DFT-PBEsol gives TiTaRuAl (Pmmm) a bulk modulus B of 191 GPa. MACE-MPA-0 (machine-learned potential) gives BaVO3 (Pm-3m) a bulk modulus B of 166 GPa. PBEsol+D3(BJ) predicts that NaAs2 (Fd-3m) has a bulk modulus B of 61 GPa. In experiments on AgGaTe2 (I-42d), the bulk modulus is 41.2 GPa (by x-ray diffraction under pressure, on a powder). DFT-r2SCAN predicts that AgGaTe2 (I-42d) has a bulk modulus B of 46 GPa. PET-OMAD-S (machine-learned potential) gives In3GaAsSb3 (Pmm2) a bulk modulus B of 44 GPa. DFT (LDA) gives In2AlP2As (I-4m2) a bulk modulus B of 72 GPa. PET-OMAD-S (machine-learned potential) gives Pb4CCl4 (I4/mmm) a bulk modulus B of 48 GPa. In the lab, Sn3N4 (γ, spinel, Fd-3m) shows a bulk modulus of 149 GPa (equation of state). DFT-PBEsol gives beta-Sn3N4 a bulk modulus B of 114 GPa. PET-OMat-S (machine-learned potential) predicts that ordered Ta0.5Nb0.5N (P-6m2) has a bulk modulus B of 332 GPa. PET-OMAD-S+D3(BJ) (machine-learned potential) gives In3GaSe3S (P3m1) a bulk modulus B of 36 GPa. SevenNet-0 (machine-learned potential) predicts that Nb3TaO8 (Cmmm) has a bulk modulus B of 218 GPa. DFT-PBE gives Li2TaNbO6 (P4/m) a bulk modulus B of 147 GPa. PET-OMat-S (machine-learned potential) predicts that TiPtSi (F-43m) has a bulk modulus B of 163 GPa. DFT-PBEsol predicts that ordered AlAs0.5Sb0.5 (P-4m2) has a bulk modulus B of 62 GPa. Experimentally, RbI (Pm-3m) has a bulk modulus of 13.7 GPa (extrapolated to zero pressure, where this structure is unstable, at 300 K, by x-ray diffraction under compression, on a polycrystal). PET-OMAD-S (machine-learned potential) gives CsCl-type RbI (Pm-3m) a bulk modulus B of 13 GPa. revPBE predicts that K4HgAs2 (R-3m) has a bulk modulus B of 18 GPa. PET-OMat-S (machine-learned potential) gives LaPdCu4 (R3m) a bulk modulus B of 96 GPa. MACE-MPA-0 (machine-learned potential) predicts that BaHfS3 (Pm-3m) has a bulk modulus B of 69 GPa. PET-OMAD-S+D3(BJ) (machine-learned potential) predicts that YSc4InN6 (Cm) has a bulk modulus B of 194 GPa. Measurements on LaAs (Fm-3m) find a bulk modulus of 92 GPa. PBE+D3 predicts that LaAs (P63/mmc) (wurtzite input cell) has a bulk modulus B of 53 GPa. PET-OMat-S (machine-learned potential) predicts that Ta2CSi (R-3m) has a bulk modulus B of 197 GPa. DFT-PBEsol gives MoAg (Cmmm) a bulk modulus B of 196 GPa. DFT-PBE predicts that In2BPSb2 (P3m1) has a bulk modulus B of 53 GPa. PET-OMat-S (machine-learned potential) gives CrMnPt2Cd2 (Pm) a bulk modulus B of 108 GPa.